Computed values

Within MEAM (force field), A15 V3Pd (Pm-3n) (+1% uniaxial strain along [111]) is found to have a volume of 14.4 Å3/atom. Measurements on unstrained V3Pd (Pm-3n) find a volume of 13.96 Å³/atom (diffraction).